First-principles data

Formula & Space group & Method & Remark & Calculated energy band gap [eV] & measured \\
\hline
AgCrO4 & P-1, triclinic & r²SCANh & - & 1.5 & - \\
Sr3Sc4O9 & R3, rhombohedral & DD-r²SCANH with spin-orbit coupling & - & 6.1 & - \\
MgScAlO4 & P21/m, monoclinic & DD-r²SCANH & - & 7.7 & - \\
ordered Mg0.5Cd0.5Se & P-4m2, tetragonal & evGW0 & - & 3.2 & - \\
GaAl(PO4)2 & C2, monoclinic & HSE06+D3 & - & 7.1 & - \\
SrCu2 & P6/mmm, hexagonal & optB86b-vdW & - & 0.0 & - \\
CaZrSi2O7 & C2, monoclinic & DD-r²SCANH with spin-orbit coupling & - & 8.4 & - \\
HoPt4 & Cmmm, orthorhombic & DFT (r2SCAN) & 4f levels left out & 0.0 & - \\
rhombohedral Bi2Te3 & R-3m, rhombohedral & hybrid DFT (HSE06) & without spin-orbit coupling & 1.1 & band gap = 0.15 eV (rhombohedral tetradymite, spectroscopy) \\
K2HgSnSe4 & I-42m, tetragonal & HSEsol & - & 2.4 & K2HgSnSe4 (tetragonal): band gap = 2.01 eV \\
zinc-blende CdTe & F-43m & DD-RSH-CAM with spin-orbit coupling & - & 1.6 & band gap = 1.45 eV (298 K) \\
RbIn3S5 & P2/m, monoclinic & hybrid DFT (HSE06) & - & 2.1 & - \\
ZrNbO4 & C2/m, monoclinic & r²SCANh & - & 1.0 & - \\
orthorhombic GeSe & - & hybrid DFT (HSE06) & - & 1.1 & band gap = 1.16 eV (orthorhombic) \\
SrGa2As2 & P2/m, monoclinic & DD-RSH-CAM with spin-orbit coupling & - & 0.9 & - \\
Mn2VO5 & C2/c, monoclinic & hybrid DFT (HSE06) & - & 1.6 & - \\